First-principles data

## InAu₂Sb (Pmmm, orthorhombic)
DFT (PBEsol) results
calculated energy gap: 0.00 eV

## CoB (Pnma, orthorhombic), -1.6% (001) biaxial strain
MACE-MPA-0 (machine-learned potential) results
remark: without LO-TO splitting
highest-frequency Γ mode without LO–TO splitting: 702 cm-1

## BaCa3Ge8 (R32), -1.5% uniaxial strain along [0001]
HISS results
atomic volume: 24.4 Å³/atom

## Ag₂SiS₃ (Cc, monoclinic), -2% strain applied along the [010] axis
DFT (PBEsol) results
remark: doubtful
average high-frequency dielectric constant: 7.663
n_∞ (orientational average): 2.768

## Sc2Co3Ir (R-3m)
SevenNet-l3i5 (machine-learned potential) results
formation enthalpy: -0.53 eV per atom

## rutile SnO₂ (P4₂/mnm, tetragonal), +1.2% (110) biaxial strain
hybrid DFT (HSE06) results
calculated minimum direct band gap: 2.538 eV
experiment: unstrained SnO2 (rutile, P42/mnm): band gap 3.7 eV

## Zn₅S₄Te (Imm2, orthorhombic)
DFT (PBEsol) results
directionally averaged hole effective mass (harmonic mean): 0.419 m_e
G_Hill: 32.02 GPa
VRH Young's modulus: 83.48 GPa
ω_max(Γ) of the simulation cell: 329.5 cm-1
isotropic Poisson ratio (VRH): 0.304
polycrystalline longitudinal elastic wave velocity v_l: 4.934 km s⁻¹

## In2PbBr6 (R3)
r2SCAN+D3(BJ) results
wavenumber of the lowest-lying optical phonon at the Brillouin zone centre (negative if imaginary): 25.13 cm-1

## AlGa2PAs2 (I-4m2), +3% uniaxial strain along [100], other dimensions held
GFN1-xTB (tight binding) results
energy relative to the unstrained structure: 6.556 meV/atom
σ (uniaxial, tension positive): 3.007 GPa

## InGaB3As5 (Cm)
DFT (PBEsol) results
formation enthalpy: 0.08 eV per atom

## hexagonal TaSi₂
rSCAN results
atomic volume: 14.4 Å³/atom
experiment: volume 14.47 Å³/atom (diffraction)

## ZnCd₃SSe₂Te (Amm2, orthorhombic)
DFT (PBEsol) results
formation enthalpy: -0.50 eV per atom

## HfSi₅C₆ (R3, rhombohedral), -3% (0001) biaxial strain
DFT (r2SCAN) results
strain perpendicular to the (0001) plane: 1.877 %

## Cu₆MgAl (P6̄m2, hexagonal)
rMS-RPBEl results
formation enthalpy: -0.13 eV per atom

## BaCa₃O₄ (Cmmm, orthorhombic)
rigid-ion Morse (force field) results
ω_max(Γ) of the simulation cell: 562.4 cm-1

## CaCu₂In (P4/mmm, tetragonal)
DFT (r2SCAN) results
atomic volume: 19.0 Å³/atom